Task: estimate the DFT (r2SCAN) result for ordered Ta0.5Nb0.5C in P4/mmm, #123 (+0.75% uniaxial deformation along [110]) (remark: without LO-TO splitting).
Answer: ω_max(Γ) 604 cm^-1

Task: estimate the PBE+U result for EuCoAl in Pnma, #62.
Answer: magnetic moment 2.32 μB/atom

Task: estimate the PBE+U result for Rb4NiFe2O6 in C2/m.
Answer: formation energy from the elements -1.51 eV atom⁻¹

Q: What does PET-OMat-S (machine-learned potential) give for rock-salt CaTe in Fm-3m?
A: The average volume per atom is 32.8 Å³ per atom.
When it is measured, the volume is 31.93 Å³/atom (diffraction).

Q: What does DFT (PBEsol) give for LuRhCo in Imma, #74 (-1.5% (001) biaxial strain)?
A: The longest Rh bond length in the first coordination shell is 3.049 angstrom and the lattice strain perpendicular to the (001) planes is 1.726 %.

Q: What does PET-MAD-S 1.6 (machine-learned potential) give for MgZn4Se2Te3 in I-4m2?
A: The formation energy from the elements is -0.81 eV atom⁻¹.

Task: estimate the PET-OMat-S+D3(BJ) (machine-learned potential) result for ordered SnS1.5Se0.5 in P3m1, #156 (+3% (11-20) biaxial strain).
Answer: E(ε) − E(0) 9.003 meV/atom and half-trace of the in-plane stress tensor (compression negative) 1.982 GPa

Task: estimate the PET-MAD-S 1.6 (machine-learned potential) result for In2AlP2As in P3m1.
Answer: average volume per atom 24.8 Å³ per atom